Simulation summary

VFeCoSi (F-43m) by BEEF-vdW → volume 11.3 Å3/atom
VMoC2 (R3m) by PBEsol → volume 9.5 Å3/atom
OsN2 (Pnnm) by PBEsol → near-Fermi-level density of states (DOS, window half-width ≈ 0.2 eV) 0.289 states/eV per atom
CdZn3SeTeS2 (Pmm2) by PET-OMat-S (machine-learned potential) → Hill-averaged shear modulus G_H 24.22 GPa, VRH-averaged elastic modulus E 63.12 GPa, isotropic Poisson ratio (VRH) 0.303, v_L (polycrystal) 4.195 km/s, S-wave velocity of the polycrystalline material 2.231 km/s, elastic-constant Debye temperature T_D 254.8 K
SbF3 (Ama2), at 1.5 GPa by r2SCAN+D3(BJ) → theoretical smallest direct gap 5.566 eV
Zr2VFe3 (R-3m) by optB88-vdW+SOC (remark: doubtful) → theoretical E_g 0.00 eV
indium orthovanadate-III by PET-MAD-S 1.6+D3(BJ) (machine-learned potential) → volume 13.4 Å3/atom [expt.: volume = 13.53 Å³/atom (diffraction)]
Ir2Cd3 (P-3m1) by PBEsol → near-Fermi-level density of states (DOS, window half-width ≈ 0.2 eV) 0.654 states/eV per atom, Hill-averaged shear modulus G_H 32.99 GPa, VRH-averaged elastic modulus E 91.44 GPa, C11 185.7 GPa, C12 135.1 GPa, C13 67.87 GPa
ZrTiB4 (P6/mmm), (2,2) superlattice by r²SCAN → volume 9.4 Å3/atom
BeZn2STe2 (P6_3mc), (11-20) biaxial strain, ε = -3% by HSE06 → out-of-plane strain ε_⊥ for the (11-20) orientation 2.459 %
VSeBr (P2_1/m), at p = 2 GPa by MN15-L → maximum local spin moment 2.167 Bohr magnetons
HfSnS4 (P3m1), (0001) biaxial strain, ε = -1.5% by evGW0@r2SCAN → theoretical smallest direct gap 2.857 eV
PbHfO3 (lead hafnium oxide) (R3m) by PBEsol → volume 14.1 Å3/atom [expt.: PbHfO3 (Pbam): volume = 14.12 Å³/atom (diffraction)]
LaAg2Al3 (P6/mmm) by r²SCAN (remark: without LO-TO splitting) → top zone-centre optical mode 373 1/cm
HfNiSi2 (P4/nmm) by PBEsol → intrinsic resistivity at 300 K 20.9 uOhm cm
ScNbO4 (scandium orthoniobate) (C2/c) by r²SCAN → theoretical E_g 3.81 eV [expt.: ScNbO4 (P2/c): optical gap = 4.8 eV (from a fit with excitons, not a Tauc plot, at room temperature, by diffuse reflectance, on a powder)]